DFT results

crystal  symmetry  system  method  remark  theoretical band-gap energy [eV]  measured
spinel CdGa2O4  Fd-3m  -  r2SCAN meta-GGA  -  2.36  band gap 3.5 eV (powder, diffuse reflectance)
Ru1 Si1  F-43m  -  HSE06 hybrid DFT  -  0.50  Ru1 Si1 (P213): band gap 0.26 eV (electrical transport)
Hg1 S2  Pnnm  -  r2SCAN meta-GGA  -  1.12  -
As1 In1 Se1  Pnma  -  TASK  -  1.40  -
ordered In1.5Ga0.5O3  R-3  -  HSE06 hybrid DFT  -  3.03  -
Au1 La1 Pb1  P63mc  -  r2SCAN meta-GGA  -  0.00  -
InGaO3  R-3  -  HSE06 hybrid DFT  -  3.42  InGaO3 (β-Ga2O3 type, C2/m): band gap 3.3 eV (approximate)
Cs2DyAg3Te4  Pnma  -  HSE06 hybrid DFT  4f levels left out  1.53  -
K11Bi5O12  P1  -  HSE06 hybrid DFT  -  1.70  -
Ac2 S3  R-3c  -  HSE06 hybrid DFT  -  3.99  -
I1 O1 Sc1  C2/m  -  HSE06 hybrid DFT  -  3.09  -
B1 W2  I4/m  NM calculation  r2SCAN meta-GGA  -  0.00  B1 W2 (I4/mcm): band gap 0 eV (a metal, no gap)
wurtzite BeS  -  -  r2SCAN meta-GGA  -  4.12  BeS (F-43m): band gap 5.5 eV
Bi1 Na1 O6 Ti2  R3  -  r2SCANh  -  3.90  Bi0.5Na0.5TiO3 (rhombohedral perovskite, R3c): band gap 3.3 eV
O16 Si1 Ti7  R-3  -  r2SCANh  -  2.50  -
B1 C11 Si12  P3m1  -  r2SCAN meta-GGA  -  0.00  -
Hf8 O15  Imm2  -  HSE06 hybrid DFT  -  2.34  -
Ga1 La1 Li2 Se4  I-42m  -  HSE06 hybrid DFT  -  2.46  -
MgNiO3  R-3  -  HSE06 hybrid DFT  -  3.12  -
pyroxmangite (MnSiO3)  -  -  r2SCAN+U  -  3.22  -
CaB2C14  Pm  -  r2SCAN meta-GGA  -  0.32  -
Gd9Ti6NbO28  P1  -  HSE06 hybrid DFT  -  4.47  -
Cd1 Ge2 N2 O2  R-3m  -  HSE06+D3  -  2.99  -
Ba3 F4 Li2 Te2  I4/mmm  -  HSE06 hybrid DFT  -  3.43  -